Crystal  Symmetry  System  Theory  Result  lab value
NiSn  P6$_3$/mmc  -  rSCAN  atomic volume 16.9 Å^3/atom  volume = 18.18 Å³/atom (diffraction)
Al5As2P3  R3m  -1.5% biaxial strain in the (0001) plane  PBEsol  static dielectric constant ε$_0$ 10.8  -
BaAl2O4  Ama2  +1% biaxial strain in the (001) plane  DD-RSH-CAM  theoretical minimum direct band gap 7.761 eV  BaAl2O4 (P63): optical gap = 6.5 eV (roughly, at 10 K, by ultraviolet excitation spectroscopy, on a powder)
CdInAlTe$_4$  I-4  -  r2SCAN  calculated density 5.180 g/cm3; average nearest-neighbor distance 2.693 angstrom; a 6.384 angstrom; c-axis lattice parameter 12.03 angstrom; avg. NN distance at the Cd site (4 neighbors) 2.846 angstrom  -
famatinite Cu$_3$SbS$_4$  I-42m  +1.6% (100) biaxial strain  WC  DOS near E$_F$ (about ±0.2 eV) 0.216 states/eV per atom  -
Zr$_2$Pt$_2$GaBi  I-42d  -  r2SCAN+rVV10  atomic volume 21.1 Å^3/atom  -
Nb$_3$Al$_5$  Fmm2  -  HSEsol  DOS near E$_F$ (about ±0.2 eV) 0.511 states/eV per atom  -
Mg3Sc6HfTi2  Cmmm  -  PET-MAD-S 1.6 (machine-learned potential)  bulk modulus B$_0$ 55 GPa  -
Sc$_4$PdAg  Cmmm  -  MACE-MPA-0 (machine-learned potential)  atomic volume 21.4 Å^3/atom  -
K2Mg2Si2O7  P-31m  -  SCAN0  theoretical bandgap 8.23 eV  -
Pt$_6$SnPb$_5$  R32  (0001) plane strained biaxially by -2.25%, remaining dimensions unchanged  r2SCAN  lowest optical-branch frequency at the BZ center (negative for an imaginary mode) 54.46 cm-1  -
BeZnTe$_2$  P-4m2  uniaxial strain ∥ [110]: -0.8%  r2SCAN  atomic volume 25.5 Å^3/atom  -
ordered Mg$_{0.2}$Hg$_{0.8}$S$_{0.2}$Te$_{0.8}$  Imm2  -  HSE06  theoretical minimum direct band gap 0.299 eV  -
ordered Zn$_{0.5}$Cd$_{0.5}$O$_2$  P2$_1$/c  -  PBEsol+D3(BJ)  bulk modulus B$_0$ 158 GPa  -
ordered BeSiAs$_{1.5}$P$_{0.5}$  C2  -  LDA  electron effective mass 0.34 m₀  -
Li3Lu2ScTe6  P-31m  -  MACE-MPA-0 (machine-learned potential)  E$_{form}$ -1.26 eV per atom  -
rubidium bisulfide  Cmc2$_1$  P = 3 GPa  r2SCAN  calculated density 2.995 g/cm3; average nearest-neighbor distance 1.895 angstrom; shortest Rb nearest-neighbor distance 2.961 angstrom  -
strontium monoxide  P6$_3$/mmc  initial space group P63/mmc  GW (G0W0@r2SCAN)  theoretical minimum direct band gap 4.179 eV  SrO (NaCl structure, Fm-3m): smallest direct gap = 5.79 eV (2 K, at X)
Nb5Mo  Cmmm  -  HSE06  atomic volume 17.4 Å^3/atom  -
LaAu2Al  R-3m  -  PBEsol  θ$_D$ from elastic constants 192.9 K  -
CdInAsS  R3m  uniaxial strain ∥ [0001]: -1.5%  HSE06  mean lateral strain ε$_{lat}$ 0.385 %  -
CdZnSe2  Pmc21  -  PBEsol  E$_{form}$ -0.61 eV per atom  -
chalcopyrite silver thioaluminate  -  -  PBEsol+D3(BJ)  max. Γ phonon freq. (computed cell) 453.3 cm-1  -
MoRu$_2$Ni  P-6m2  -  HSEsol  theoretical bandgap 0.00 eV  -